Computed values

compound; space group; system; experiment; functional; remark; phonon-limited resistivity at 300 K [μΩ cm]
NaAg2; Fd-3m; +1.5% biaxial strain in the (001) plane; -; DFT (PBEsol); -; 5.5
hcp Mg; P63/mmc; +1.5% biaxial strain in the (0001) plane, other dimensions held; unstrained Mg (P63/mmc): resistivity 4.45 μΩ cm (99% purity); DFT (r2SCAN); -; 4.4
L12 Ni₃Si; -; at 3 gigapascals; Ni3Si (Pm-3m) at ambient pressure: resistivity 80 μΩ cm (295 K, lower end of the range 80–90 quoted in a review's table); DFT (PBEsol); doubtful; 34.5
B2 OsZr; -; -; -; DFT (PBEsol); -; 4.1
B1 ZrC; -; ε_biax = +1.5% in the (001) plane; unstrained ZrC (Fm-3m): resistivity 70 μΩ cm (298 K); DFT (PBEsol); -; 18.1
Al₂AgTi; P4/mmm; -; -; DFT (PBEsol); -; 30.0
AlB2-type YB₂; -; ε_biax = -2.4% in the (0001) plane; unstrained YB2 (P6/mmm): resistivity 39 μΩ cm (298 K); DFT (PBEsol); -; 12.2
ordered W₀.₅Mo₀.₅N; P6̄m2; fixed TiMoN₂ cell; -; DFT (r2SCAN); -; 27.1